rev-vdW-DF2 predicts that SnReSe2Te2 (Pm, #6) (at 3 GPa) has a cell volume per atom of 24 Å3/atom.
As measured, unstrained Ru (P63/mmc) has a volume of 13.55 Å³/atom (diffraction). LDA predicts that hexagonal close-packed Ru (+1% biaxial strain in the (0001) plane) has a cell volume per atom of 13 Å3/atom.
GFN1-xTB (tight binding) predicts that W2MoReS8 (P3m1) (+1.6% biaxial strain in the (11-20) plane) (remark: doubtful: it relaxed to a cell whose proportions differ from the given one's by over 8%) has a cell volume per atom of 18 Å3/atom.
SevenNet-0 (machine-learned potential) predicts that Ba2ZrTiSe6 (P-3m1) (at 3 GPa) has a cell volume per atom of 26 Å3/atom.
PET-MAD-S 1.6 (machine-learned potential) gives Hf3Ti4N7 (Immm, #71) a cell volume per atom of 11 Å3/atom.
GFN1-xTB (tight binding) predicts that GeSi2 (I-4m2, #119) (+1% biaxial strain in the (001) plane) has a cell volume per atom of 23 Å3/atom.
PBE+D3(BJ)-ATM+SOC predicts that ScTa (P-3m1, #164) has a cell volume per atom of 20 Å3/atom.
GGA-PBEsol predicts that Cd2ZnN2 (I4/mmm, #139) (+0.75% uniaxial strain along [110]) has a cell volume per atom of 14 Å3/atom.
GGA-PBEsol gives inverse spinel Mg2SnO4 (Imma, #74) a cell volume per atom of 12 Å3/atom.
Experiment gives unstrained CsF (Fm-3m) a volume of 27.11 Å³/atom (diffraction). LDA predicts that rock-salt CsF (Fm-3m) (+4.5% biaxial strain in the (001) plane) has a cell volume per atom of 26 Å3/atom.
GGA-PBE gives CdZnSeTe (Ima2) a cell volume per atom of 30 Å3/atom.
PBE+U gives BaCo4InO7 (Cmc2_1, #36) a cell volume per atom of 13 Å3/atom.
GGA-PBE predicts that W2AuAl5 (P4/mmm, #123) has a cell volume per atom of 16 Å3/atom.
Measurements on unstrained BaTiO3 (P4mm) find a volume of 12.81 Å³/atom (298 K, diffraction). rigid-ion Morse (force field) predicts that tetragonal BaTiO3 (P4mm) (+1% biaxial strain in the (001) plane) (remark: doubtful) has a cell volume per atom of 13 Å3/atom.
PW91 gives PbB2CGe (Ima2, #46) (at 9 GPa) a cell volume per atom of 15 Å3/atom.
As measured, CuGaSe2 (I-42d) has a volume of 21.76 Å³/atom (293 K, diffraction). PET-MAD-S 1.6 (machine-learned potential) predicts that chalcopyrite CuGaSe2 has a cell volume per atom of 22 Å3/atom.
MACE-MPA-0 (machine-learned potential) predicts that HfTi5C2N2 (C2, #5) has a cell volume per atom of 12 Å3/atom.
GGA-PBEsol predicts that Ga2AlP2As (I-4m2, #119) has a cell volume per atom of 21 Å3/atom.
GGA-PBE gives GeSb2Te4 (I-4m2) a cell volume per atom of 32 Å3/atom.
GGA-PBEsol predicts that Sc2AlN3 (P-3m1, #164) has a cell volume per atom of 10 Å3/atom.
GGA-PBEsol gives IrNi2Si6 (I4/mmm, #139) (at 4.5 GPa) a cell volume per atom of 13 Å3/atom.
GFN1-xTB (tight binding) predicts that ordered MoS0.5Se1.5 (P3m1, #156) (remark: doubtful: it relaxed to a cell whose proportions differ from the given one's by over 8%) has a cell volume per atom of 20 Å3/atom.
GGA-PBEsol gives Ca4ZrO6 (R-3c) a cell volume per atom of 14 Å3/atom.
GGA-PBE gives AgCuAl (Imm2, #44) (+1% uniaxial strain along [001]) a cell volume per atom of 15 Å3/atom.
GGA-PBEsol gives Ni2Ag3Cu2Ga (Pmmm, #47) (at 6 GPa) a cell volume per atom of 13 Å3/atom.
In the lab, PtFe (P4/mmm) shows a volume of 13.70 Å³/atom (diffraction). MACE-MPA-0 (machine-learned potential) predicts that L10 PtFe (P4/mmm) has a cell volume per atom of 14 Å3/atom.
AM05 predicts that KCo2Zn9 (P6/mmm, #191) (at 3 GPa) (remark: doubtful: the cell's symmetry or starting geometry may have kept it from a lower structure) has a cell volume per atom of 16 Å3/atom.
When unstrained TiO2 (Pbca) is measured, the volume is 10.72 Å³/atom (diffraction). MACE-MPA-0 (machine-learned potential) gives brookite TiO2 (+1.2% biaxial strain in the (001) plane) a cell volume per atom of 11 Å3/atom.
PBEsol+D3 predicts that AuGaSeTe (I2_12_12_1, #24) has a cell volume per atom of 27 Å3/atom.
PBE+D3(BJ) gives AgSbI4 (P3m1) a cell volume per atom of 33 Å3/atom.
In experiments on unstrained SnSb2Te4 (R-3m), the volume is 31.94 Å³/atom (diffraction). PET-OMAD-S (machine-learned potential) predicts that SnSb2Te4 (I-4m2, #119) (-3% uniaxial strain along [001]) has a cell volume per atom of 31 Å3/atom.
GFN1-xTB (tight binding) predicts that SnSi3Ge4 (Pm) has a cell volume per atom of 24 Å3/atom.